PuAc3Rb4S8 [R-3m]
functional: r²SCAN+rVV10
volume: 31 A^3/atom

MgNiZn [Imma]
functional: r²SCAN
volume: 14 A^3/atom

SnAg3Sr3 [C2/m]
functional: r²SCAN
volume: 31 A^3/atom

PtRh2Mg6 [P42/mnm]
functional: r²SCAN
volume: 17 A^3/atom

Hg2TeS [R3m]
functional: r²SCAN+rVV10
volume: 30 A^3/atom

Hf4AlC2Sb [P-6m2]
functional: r²SCAN
volume: 17 A^3/atom

RuMn4W [F-43m]
functional: r²SCAN
volume: 13 A^3/atom

Mg2BrCl3 [R-3m]
functional: r²SCAN+rVV10
volume: 23 A^3/atom

Co2ScB4 [Immm]
functional: r²SCAN
volume: 9 A^3/atom

La3Pt5Si [Imma]
functional: r²SCAN
volume: 21 A^3/atom

Ta5Nb6Pt [Immm]
functional: r²SCAN
volume: 18 A^3/atom

potassium hexafluorotechnetate(IV) [P42/mnm]
functional: r²SCAN
volume: 19 A^3/atom
observed: K2TcF6 (P-3m1): volume 14.91 Å³/atom (213 K, diffraction)